DFT results

formula; symmetry; case; functional; remark; result; experiment
TiSi3O8; Pmmm; -; LDA; -; ΔHf -3.08 eV per atom; -
K2ThBr6; P-31m; -1% uniaxial strain along [11-20]; r2SCAN+rVV10+SOC; -; cell volume per atom 39.2 Å³/atom; -
Cu2AgMo; Pmm2; -; r2SCAN; -; ΔHf 0.46 eV per atom; -
BeHgS2; Cm; -0.75% biaxial strain in the (001) plane; r2SCAN; -; "a 12.34 Å; unit-cell parameter b 3.677 Å; lattice constant c 6.818 Å; crystallographic density Dx 5.932 g/cm³; average nearest-neighbor distance 2.211 Å; minimum first-shell coordination distance d_min of Hg 2.499 Å"; -
HfCs2Cl4Br2; C2/m; -; PET-OMAD-S (machine-learned potential); without LO-TO splitting; highest Γ-point phonon frequency 302 cm^-1; -
SnZn6Y2; P-3m1; -; PBEsol; -; bulk modulus 83 GPa; -
Bi3Al3Cd3SeS2; Cm; -; HSE06; doubtful: the gap is so narrow that the bands may be inverted; electron band mass 0.05 m₀; -
open-framework Si (Si24); Cmcm; +1.6% uniaxial strain along [010]; PBEsol; -; cell volume per atom 21.8 Å³/atom; unstrained Si (Fd-3m): volume = 20.02 Å³/atom (diffraction)